Compound; Space group; System; Functional; Remark; Average volume per atom [Å³ per atom]; experiment
Al3BP2As2; Pmm2; -; LDA; -; 18.8; -
Sc2CoIn; Cmmm; -; PBEsol; -; 18.2; -
FeB; P-6m2; +0.75% (11-20) biaxial strain; LDA; -; 7.8; unstrained FeB (Pnma): volume = 8.23 Å³/atom (300 K, diffraction)
Y3Ge2; R-3m; -; BEEF-vdW; -; 29.3; -
Nb6NiAu; Pm-3; -; PBEsol; -; 16.6; -
InAl3P2As2; Cmm2; -; PBEsol; -; 22.8; -
B7NP6; I-4m2; -; HSE06; -; 10.7; -
Zn3GaAlSe6; R3m; -; r²SCAN; -; 22.8; -
YCuAs; P63/mmc; -; LDA; -; 17.8; -
Hf2Se3Te; P3m1; under uniaxial strain of -1.5% in the [1-100] direction; r²SCAN+D3(BJ); -; 26.3; -
Sr2CdI6; P-31m; -; LDA; -; 39.4; -
Cl; P2_1/c; -; rVV10; -; 26.2; Cl (Cmce): volume = 29.12 Å³/atom (160 K, diffraction)
InS; Pnnm; -; PBEsol; doubtful: it relaxed to a cell whose proportions differ from the given one's by over 8%; 23.1; volume = 23.29 Å³/atom (diffraction)
ramsdellite TiO2; Pnma; pressurized to 10 GPa; rigid-ion Morse (force field); -; 10.6; TiO2 (Pnma) at ambient pressure: volume = 11.43 Å³/atom (diffraction)
rock-salt SrO; Fm-3m; -; PBEsol; -; 16.9; volume = 17.19 Å³/atom (298 K, diffraction)
TaAgAl; Imma; -; HSE06; -; 16.3; -